formula, symmetry, functional, remark, result, lab value
Ti2CuH3, "I4/mmm, tetragonal", r2SCAN, the magnetic order is undecided, largest local moment 0.34 μB; saturation magnetization 0.00 T; absolute DOS spin polarization at E_F 0.0 %; energy advantage of parallel spin alignment over the best alternative arrangement -3 meV per magnetic atom, -
AlUO3, "Pm-3m, cubic", r2SCAN+U, -, largest local moment 2.63 μB; saturation magnetization 0.00 T; energy advantage of parallel spin alignment over the best alternative arrangement -5 meV per magnetic atom, -
half-Heusler TiFeSb, -, r2SCAN, -, largest local moment 2.04 μB; saturation magnetization 0.21 T; absolute DOS spin polarization at E_F 84 %, -
Ta2CoNiH3, "Cm, monoclinic", r2SCAN, -, largest local moment 1.20 μB; saturation magnetization 0.00 T; absolute DOS spin polarization at E_F 0.0 %; energy advantage of parallel spin alignment over the best alternative arrangement -9.7 meV per magnetic atom, -
BaNiSb, "P-6m2, hexagonal", r2SCAN, the magnetic order is undecided, largest local moment 0.16 μB; saturation magnetization 0.03 T; absolute DOS spin polarization at E_F 42 %; energy advantage of parallel spin alignment over the best alternative arrangement 1 meV per magnetic atom, -
KBa, "P-3m1, trigonal", r2SCAN, -, largest local moment 0.12 μB; saturation magnetization 0.01 T; absolute DOS spin polarization at E_F 30 %, -
La3Lu4Pd2Ag3, "P4/mmm, tetragonal", r2SCAN, -, largest local moment 0.31 μB; saturation magnetization 0.00 T; absolute DOS spin polarization at E_F 0.0 %; energy advantage of parallel spin alignment over the best alternative arrangement -16 meV per magnetic atom, -
LiCrS2, "P-3m1, trigonal", r2SCAN+rVV10, -, largest local moment 2.67 μB; saturation magnetization 0.00 T; energy advantage of parallel spin alignment over the best alternative arrangement -14 meV per magnetic atom, "ordered moment 2.26 μB (powder, for Cr, neutron diffraction)"
ThCr2Si2-type SrCo2P2, -, r2SCAN+rVV10, the magnetic order is undecided, largest local moment 0.56 μB; saturation magnetization 0.15 T; absolute DOS spin polarization at E_F 27 %; energy advantage of parallel spin alignment over the best alternative arrangement 2 meV per magnetic atom, -
BaPt2O4, P-1, r2SCAN, -, largest local moment 0.22 μB; saturation magnetization 0.00 T; absolute DOS spin polarization at E_F 0.0 %; energy advantage of parallel spin alignment over the best alternative arrangement -5.8 meV per magnetic atom, -
Mg2ZrTl, "P4/mmm, tetragonal", r2SCAN, the magnetic order is undecided, largest local moment 0.31 μB; saturation magnetization 0.00 T; absolute DOS spin polarization at E_F 0.0 %; energy advantage of parallel spin alignment over the best alternative arrangement -1 meV per magnetic atom, -
Sr2TaO4, "I4/mmm, tetragonal", r2SCAN+rVV10, -, largest local moment 0.18 μB; saturation magnetization 0.00 T; absolute DOS spin polarization at E_F 0.0 %; energy advantage of parallel spin alignment over the best alternative arrangement -11 meV per magnetic atom, -
Na2FeGaTe4, "I-42m, tetragonal", r2SCAN+rVV10, -, largest local moment 3.60 μB; saturation magnetization 0.00 T; energy advantage of parallel spin alignment over the best alternative arrangement -51.7 meV per magnetic atom, -
AgVS2, "P-6m2, hexagonal", r2SCAN, -, largest local moment 0.85 μB; saturation magnetization 0.00 T; energy advantage of parallel spin alignment over the best alternative arrangement -26.5 meV per magnetic atom, -
Th2CoAl3, "R-3m, rhombohedral", r2SCAN, -, largest local moment 1.53 μB; saturation magnetization 0.00 T; absolute DOS spin polarization at E_F 0.0 %; energy advantage of parallel spin alignment over the best alternative arrangement -35 meV per magnetic atom, -
CaMn2Pt3, "P6/mmm, hexagonal", r2SCAN, -, largest local moment 3.95 μB; saturation magnetization 0.00 T; absolute DOS spin polarization at E_F 0.0 %; energy advantage of parallel spin alignment over the best alternative arrangement -14 meV per magnetic atom, -